DFT results

Q: What does DFT-HSE06 give for KTl(CN)4 in I41/a?
A: The calculated band gap is 7.15 eV.

Task: estimate the DFT-r2SCAN result for YThB2N2 in Amm2.
Answer: magnetic moment 0.00 μB per atom

Task: estimate the r2SCAN+rVV10 result for scandium oxyiodide in C2/m.
Answer: lowest optical phonon frequency at Γ 24 1/cm and ω_max(Γ) with LO–TO splitting 617 1/cm

Task: estimate the r2SCAN with independent particles and HSE06's gap result for Ca3Sn12(BO3)10 in P-1.
Answer: IPA optical dielectric constant 3.66, V-number 17.4, spread of the absorption onset energy E_onset between polarisations 0.06 eV and absorption coefficient at 589 nm 0.00 per μm

Q: What does DFT-HSE06 give for ZnBeP2Se6 in R3?
A: The calculated band gap is 2.49 eV.

Task: estimate the r2SCAN+rVV10 result for NbTeI in R3m.
Answer: ΔH_f -0.57 eV/atom

Task: estimate the r2SCAN, of the electrons alone, at long wavelengths result for LiMgPO4 in I-4.
Answer: n 1.527 and birefringence 0.014

Q: What does DFT-r2SCAN give for RbYHg4 in P6/mmm?
A: The magnetic moment is 0.00 μB per atom.

Q: What does r2SCAN+rVV10 give for cesium hexachlorobismuthate(III) in Fm-3m?
A: The D_calc is 3.36 g cm⁻³, the energy above the convex hull of competing phases is 93 meV per atom and the atomization energy per atom is 3.16 eV/atom.
In experiments on Cs3BiCl6 (C2/c), the density is 3.64 g/cm³ (298 K).

Task: estimate the PBEsol+U+V (U and V by linear response) result for Fe2Ga2S5 in P-3m1 (element: Fe).
Answer: maximum atomic moment m_max within PBEsol+U+V 3.50 μB

Task: estimate the r2SCAN+D3 result for cubic cesium calcium tribromide.
Answer: magnetic moment 0.00 μB per atom

Task: estimate the DFT-r2SCAN result for B1 zinc monoxide.
Answer: orientationally averaged coefficient of linear thermal expansion α_L at 300 K from fully quasiharmonic r²SCAN calculations 15.2 ppm/°C, fraction of the positive contribution to thermal expansion canceled by modes with negative Grüneisen parameters at 300 K (r2SCAN) 0.0 % and absolute difference between the r2SCAN mean linear thermal expansion coefficient at 300 K and 17 × 10⁻⁶/K 3.1 ppm/°C
As measured, ZnO (Fm-3m) has a linear thermal expansion coefficient of 15.9 10⁻⁶/K (nanostructure, 298 K, X-ray powder diffraction).

Task: estimate the PBEsol, quasi-harmonic to first order result for LaHoZn2 in Fm-3m.
Answer: average linear thermal expansion coefficient at 300 K (PBEsol) 12.3 ppm/°C, average α_L (PBEsol, 300–1000 K) 12.8 ppm/°C and average Grüneisen parameter at 300 K (PBEsol) 1.20

Task: estimate the GW (G0W0@r2SCAN) result for Li3Sc(BO3)2 in P-3.
Answer: calculated band gap 8.53 eV

Q: What does DFT-PBEsol give for Sr2CuZnSi2 in P-6m2?
A: The electron-phonon resistivity at 300 K is 18.7 uOhm cm.

Task: estimate the G0W0@r2SCAN (with r2SCAN's spin-orbit coupling added) result for LaMgAsI2 in P2/m.
Answer: calculated direct QP gap (G₀W₀+SOC) 1.80 eV and calculated energy of the minimum direct gap above E_g in G₀W₀ with SO coupling 0.00 eV

Task: estimate the Boltzmann equation in PET-MAD, on a structure that the potential relaxed and DFT didn't result for hexagonal yttrium(III) phosphate (temperature: 300).
Answer: average κ_L at 300 K (MLIP, BTE) 3.20 W/mK, κ_L along the highest-κ_L direction (BTE, MLIP, 300 K) 4.66 W/mK, MLIP-BTE phonon thermal conductivity at 300 K, minimised over all directions 2.47 W/mK, highest-to-lowest directional ratio of lattice thermal conductivity κ_l at 300 K obtained by solving the BTE with a machine learning potential (MLP) 1.89, mean phonon thermal conductivity κ_ph at 300 K for isotopically pure material (Boltzmann transport, machine-learned force field) 3.22 W/mK and MLIP-predicted mean relative line width of the phonon modes at 300 K from the Peierls-Boltzmann equation 2.1 %
As measured, YPO4 (I41/amd) has a thermal conductivity of 12.02 W/(m K) (polycrystal, 98% dense, 293 K, from thermal diffusivity and specific heat).

Q: What does HSE06+D3 give for zinc thioindate in R3m?
A: The magnetic moment is 0.00 μB per atom.

Task: estimate the DFT-r2SCAN result for BaCuPb in P6_3/mmc.
Answer: cell volume per atom 31.3 Å³/atom

Task: estimate the DFT-r2SCAN result for TiPd3 in I4/mmm.
Answer: cell volume per atom 14.9 Å³/atom
In the lab, TiPd3 (Pm-3m) shows a volume of 13.94 Å³/atom (diffraction).

Task: estimate the a learned potential, on a structure that the potential relaxed and DFT didn't result for Y2GeO2 in I4/mmm.
Answer: equilibrium volume V_0 from ML force field relaxation only (no DFT relaxation) 18.61 Å³/atom, E_f (MLIP energy and geometry, not DFT-relaxed) -2.725 eV/atom and MLP-predicted formation energy with respect to competing phases for a structure relaxed by the MLP only, without DFT 206 meV per atom

Q: What does the Bethe-Salpeter equation (on r2SCAN's bands) give for KWO2N in C2/c?
A: The E_b^BSE (lowest singlet exciton) is 1.515 eV, the E(first bright exciton) − E(S_1) is 1 meV, the offset above S_1 of the lowest singlet exciton that is not optically dark is 1 meV, the total oscillator strength of the first bright excitonic transition is 5.17 per nm³, the polarization-maximized oscillator strength of the lowest bright excitonic transition is 15.5 per nm³ and the exciton singlet–triplet splitting is 250.5 meV.

Q: What does DD-r2SCANH with spin-orbit coupling give for LiYS2 in I4_1/amd?
A: The lowest direct band-to-band transition energy minus band gap in DD-r2SCANH is 0.00 eV.

Task: estimate the DFT-HSE06 result for potassium isocyanate in Ima2.
Answer: calculated E_g^dir 6.61 eV